At the HSE06 level, Li$_3$AlSe$_3$ (space group P222$_1$) shows a calculated band gap of 3.79 eV.
According to HSE06, BiZnO$_2$Cl (space group Pmmn) has a calculated band gap of 2.81 eV.
According to r2SCAN, Ti$_2$Ir$_3$Au (space group P4/nmm) has a calculated band gap of 0.00 eV.
According to r2SCAN+rVV10, PbThF$_6$ (space group P2$_1$/m) has a calculated band gap of 5.74 eV.
At the QSGW level, rubidium hexafluoronickelate(IV) (Rb$_2$NiF$_6$) (space group Fm-3m) shows a calculated band gap of 8.12 eV.
According to r2SCAN+rVV10, BaCd$_2$I$_6$ (space group Cmmm) has a calculated band gap of 2.17 eV.
According to HSE06, rubidium tetrabromopalladate (Rb$_2$PdBr$_4$) (space group I4/mmm) has a calculated band gap of 2.75 eV.
According to HSE06, Rb$_2$HfO$_3$ (space group Pnma) has a calculated band gap of 4.98 eV.
According to HSE06, Ba$_3$SbI$_3$ (space group R3c) has a calculated band gap of 1.85 eV.
According to r2SCAN+rVV10, Ge9As (space group R3m) has a calculated band gap of 0.00 eV.
At the HSE06 level, rubidium germanium bromide (RbGeBr$_3$) (space group Pna2$_1$) shows a calculated band gap of 2.52 eV. When RbGeBr3 (perovskite) is measured, the band gap is 2.74 eV.
At the PBE level, BaAlSi (space group P4/nmm) shows a calculated band gap of 0.00 eV.
At the r2SCAN+rVV10 level, pyrite-type PtBi2 (space group Pa-3) shows a calculated band gap of 0.00 eV. In experiments on PtBi2 (Pa-3), the band gap is 0 eV (a metal, no gap).
At the HSE06 level, MgZnSnSe4 (space group I-4) shows a calculated band gap of 1.92 eV.
At the HSE06 level, α-lithium gallate (space group R-3m) shows a calculated band gap of 5.88 eV. Experiment gives LiGaO2 (orthorhombic, Pna21) a band gap of 5.6 eV.
According to DD-r2SCANH, r-boron nitride (space group R3m) has a calculated band gap of 6.59 eV. Experimentally, it has an optical gap of 5.95 eV (3-layer polytype, 8 K, micro-photoluminescence).
At the r2SCAN+D4 level, scandium oxyiodide (ScOI) (space group P4/nmm) shows a calculated band gap of 2.35 eV.
According to HSE06, InTiSBr$_5$ (space group Pc) has a calculated band gap of 2.58 eV.
At the HSE06+D3 level, TlPb2O2Br (space group P4mm) shows a calculated band gap of 1.89 eV.
According to r2SCAN+rVV10, Mg2GeSe4 (space group I-4) has a calculated band gap of 2.10 eV. In the lab, Mg2GeSe4 (orthorhombic, Pnma) shows a band gap of 2.02 eV (single crystal).
According to r2SCAN+U, Ca$_2$Ni$_3$O$_8$ (space group C2/m) has a calculated band gap of 1.15 eV.
According to r2SCAN, SmVO4 (space group I41/a) (remark: 4f levels left out) has a calculated band gap of 3.31 eV.
At the HSE06+D3 level, KLiBi$_2$O$_6$ (space group R3) shows a calculated band gap of 3.23 eV.
At the HSE06 level, yttrium sulfide (Y$_2$S$_3$) (space group R-3c) shows a calculated band gap of 3.43 eV. Experimentally, Y2S3 (monoclinic, P21/m) has a band gap of 2.58 eV.
At the r2SCAN level, holmium oxyfluoride (HoOF) (space group F-43m) (remark: 4f levels left out) shows a calculated band gap of 6.46 eV.
According to r2SCAN, Zn₄Au₄CuMg (space group R3̄m) has a calculated band gap of 0.00 eV.
According to DD-r2SCANH with spin-orbit coupling, Li$_3$AgO$_2$ (space group Ibam) has a calculated band gap of 3.64 eV.
At the HSE06 level, ZnO (space group F-43m) shows a calculated band gap of 2.40 eV. Experimentally, it has a band gap of 3.27 eV (zinc blende).
According to r2SCAN, CaRhSi (space group Pnma) has a calculated band gap of 0.00 eV.
At the r2SCAN+rVV10 level, Cs$_2$KH$_3$ (space group P4/mmm) shows a calculated band gap of 3.10 eV.
At the rev-vdW-DF2 level, Y$_2$PCl$_2$ (space group R-3m) shows a calculated band gap of 0.00 eV.
At the r2SCAN+D4 level, nitrosyl fluoride (NOF) (space group R-3m) shows a calculated band gap of 2.71 eV.